Calculated properties

| Formula | Symmetry | Case | Method | Remark | Result | experiment |
|---|---|---|---|---|---|---|
| TiVPtTe6 | Cm | - | HSE06+D3(BJ) | - | calculated band-gap energy 0.0 eV | - |
| C2H6N4Se2 | P21/c | +0.5% isotropic strain within the (001) plane | r2SCAN | - | calculated band-gap energy 1.5 eV | - |
| MgIr2CoC | P4/mmm | - | rev-vdW-DF2 | - | cell volume per atom 13 Å³ per atom | - |
| Ni6SiGe | R-3m | [0001] axis strained uniaxially by +1.5% | PBEsol | - | near-Fermi-level density of states (DOS, window half-width ≈ 0.4 eV) 0.664 states/eV per atom; elastic strain energy 2.265 meV per atom; tension-positive uniaxial stress 4.783 GPa | - |
| V2Mn4GeSi | P4/mmm | - | HSE12 | - | cell volume per atom 11 Å³ per atom | - |
| FeIr3 | Pm-3m | [001] axis strained uniaxially by +1.6% | PBEsol+SOC | - | net magnetization 0.0 Bohr magnetons per atom | - |
| K2BiSbO4 | C2 | - | PBEsol | - | reciprocal of the direction-averaged inverse hole effective mass 1.467 m_e | - |
| SrCaSn2O6 | P4/mmm | - | r2SCAN | - | formation energy from the elements -2.4 eV atom⁻¹ | - |
| CuFe2Si | Fm-3m | - | PBEsol | - | lowest optical-branch frequency at the BZ center (negative for an imaginary mode) 235.8 cm-1 | - |
| beta-Ga2Se3 | - | [010] axis strained uniaxially by -0.5% | r2SCAN | - | cell volume per atom 25 Å³ per atom | unstrained Ga2Se3 (Cc): volume = 24.56 Å³/atom (diffraction) |
| InAl5As4P2 | P3m1 | pressurized to 4 GPa | DD-r²SCANH | - | calculated lowest direct bandgap 2.799 eV; median of the optical transition energies 5.587 eV | - |
| LaCu2Ga2 | P4/nmm | - | PBEsol | - | formation energy from the elements -0.5 eV atom⁻¹ | - |
| MgAuBi | P63/mmc | - | HSE06 | - | cell volume per atom 23 Å³ per atom | - |
| MnPd | P4/mmm | +2% isotropic strain within the (001) plane | EV93 | not the ground state | net magnetization 2.2 Bohr magnetons per atom | - |
| NbMoIr6 | P-6m2 | [1-100] axis strained uniaxially by +1.6% | LDA | doubtful: the average over energy may be far from the value at the Fermi level itself, and can even change the other way | near-Fermi-level density of states (DOS, window half-width ≈ 0.2 eV) 0.499 states/eV per atom | - |
| Mg3CrO6 | R3 | constrained to the Mg3MoO6 lattice | MACE-MPA-0 (machine-learned potential) | - | bulk modulus 102 GPa | - |
| Pb4SSe2Te | F222 | - | PET-OMAD-S (machine-learned potential) | without LO-TO splitting | maximum zone-center phonon frequency (no LO-TO splitting) 155 cm-1 | - |
| Sr2FeZnO6 | Fm-3m | pressurized to 9 GPa | SCAN | - | net magnetization 0.4 Bohr magnetons per atom | - |
| Co4Pt5Cd | P4/mmm | - | HSE06 | - | net magnetization 1.0 Bohr magnetons per atom | - |
| Gd3S2F4 | I4/mmm | [001] axis strained uniaxially by +1.5% | PBEsol | doubtful: the average over energy may be far from the value at the Fermi level itself, and can even change the other way | near-Fermi-level density of states (DOS, window half-width ≈ 0.2 eV) 2.544 states/eV per atom | - |
| TaNb6 | I4/mmm | +1.6% isotropic strain within the (001) plane | r2SCAN | doubtful | elastic strain energy 5.878 meV per atom | - |
| 2H-ScCuO2 | P63/mmc | +1.5% uniaxial strain along [0001] | r2SCAN | doubtful | reciprocal of the direction-averaged inverse hole effective mass 1.865 m_e | - |
| alpha-oxygen (O) | - | - | MN15-L | - | maximum local spin moment 0.840 μB | - |
| Pd2Pt4Ge3 | Amm2 | +2% uniaxial strain along [010], other dimensions held | r²SCAN+rVV10 | - | near-Fermi-level density of states (DOS, window half-width ≈ 0.2 eV) 0.225 states/eV per atom | - |